Simulation summary

Experiment gives unstrained HfO2 (phase not stated) a band gap of 5.5 eV (bulk). GW (G0W0 from PBE) gives tetragonal hafnia ((001) biaxial strain, ε = -3.6%) a computed band gap of 5.95 eV.
rVV10 gives orthorhombic CdO₂Sn (Cmc2₁, No. 36) (in the PbSnO₂ lattice) (remark: doubtful: the gap is so narrow that the bands may be crossed or inverted) a computed band gap of 0.08 eV.
AM05 predicts that monoclinic O₆Pb₂SnTi (P2₁/c, No. 14) has a computed band gap of 1.50 eV.
When unstrained BN (hexagonal, P63/mmc) is measured, the band gap is 6.0 eV. GW (G0W0 from PBEsol) predicts that hexagonal boron nitride ((0001) biaxial strain, ε = +3%) has a computed band gap of 4.76 eV.
HSE06@PBE gives trigonal S₈Se₂Sn₄Zr (P3m1, No. 156) ((0001) biaxial strain, ε = +1%) a computed band gap of 1.50 eV.
Experiment gives Ba0.5Sr0.5TiO3 (alloy, Pm-3m) an optical gap of 3.96 eV (film). DFT-HSE06 predicts that tetragonal BST50 (P4mm, No. 99) has a computed band gap of 3.27 eV.
DFT-PBE gives monoclinic NiTe₄V (P2₁/m, No. 11) (uniaxial strain ε = -1.2% along [010]) a computed band gap of 0.00 eV.
Measurements on unstrained TiO2 (phase not stated) find a band gap of 3.0 eV (298 K). GFN1-xTB (tight binding) predicts that TiO2 (Pnma) (+1.5% shear strain between [100] and [001]) (remark: doubtful: it relaxed to a cell whose proportions differ from the given one's by over 8%) has a computed band gap of 2.13 eV.
revPBE gives trigonal PdPtTe₂ (P-3m1, No. 164) (pressurized to 2 GPa) a computed band gap of 0.00 eV.
In experiments on unstrained CsCl (CsCl type, Pm-3m), the band gap is 8.3 eV (mostly low-temperature values). DFT-HSE06 predicts that rock-salt CsCl (Fm-3m) (+2% uniaxial strain along [110]) has a computed band gap of 6.24 eV.
Measurements on ZnSe0.5Te0.5 (alloy, F-43m) find a band gap of 2.3 eV. PBEsol+D3(BJ) predicts that rhombohedral ordered ZnSe₀.₅Te₀.₅ (R3m, No. 160) has a computed band gap of 0.61 eV.
DFT-PBE gives tetragonal Al₂LaO₆Sc (P4/mmm, No. 123) a computed band gap of 1.95 eV.
LDA (VWN) predicts that hexagonal Ag₄Al₅Cu (P-6m2, No. 187) has a computed band gap of 0.00 eV.
PW91 gives VWO5 (I4mm) a computed band gap of 0.00 eV.
DFT-HSE06 predicts that cubic ordered Mg₀.₇₅Cd₀.₂₅O (Pm-3m, No. 221) (remark: doubtful: the step to a band edge, which was taken from another method's bands, may not hold here) has a computed band gap of 2.62 eV.
RPBE predicts that rhombohedral rhenium ditelluride (R3m, No. 160) has a computed band gap of 0.00 eV.
In experiments on unstrained GeS0.5Se0.5 (alloy, Pnma), the band gap is 1.28 eV (optical absorption). DFT (LDA) predicts that orthorhombic ordered GeS₀.₅Se₀.₅ (Pmn2₁, No. 31) ((010) biaxial strain, ε = -0.5%) has a computed band gap of 0.60 eV.
DFT-HSE06 gives a 2D sheet of Hf₄S₃Se₂Te₃ (strained -1% along both in-plane axes) (remark: doubtful: the step to a band edge, which was taken from another method's bands, may not hold here) a computed band gap of 0.00 eV.
DFT-HSE06 gives monoclinic Bi₂O₈TiW (C2, No. 5) a computed band gap of 3.04 eV.
Experimentally, Si (Fd-3m) has a band gap of 1.1 eV (crystalline). GW (G0W0 from LDA) gives silicon-I a computed band gap of 1.18 eV.
PBE0@PBE gives tetragonal ordered Sn₀.₀₆₂₅Ge₀.₀₆₂₅Si₀.₈₇₅ (P-42m, No. 111) (uniaxial strain ε = -1.5% along [100]) a computed band gap of 1.33 eV.
When SrTiO3 (Pm-3m) is measured, the band gap is 3.2 eV (bulk). GW (G0W0 from LDA) gives cubic STO a computed band gap of 3.47 eV.
Experimentally, unstrained GeBiSbTe4 (trigonal, R-3m) has a band gap of 0.2 eV. HSE03 predicts that GeBiSbTe4 (R-3m) (+1% uniaxial strain along [1-100]) has a computed band gap of 0.60 eV.
DFT-PBE gives orthorhombic O₆Pb₂ScTa (Amm2, No. 38) ((001) biaxial strain, ε = -2%) a computed band gap of 2.87 eV.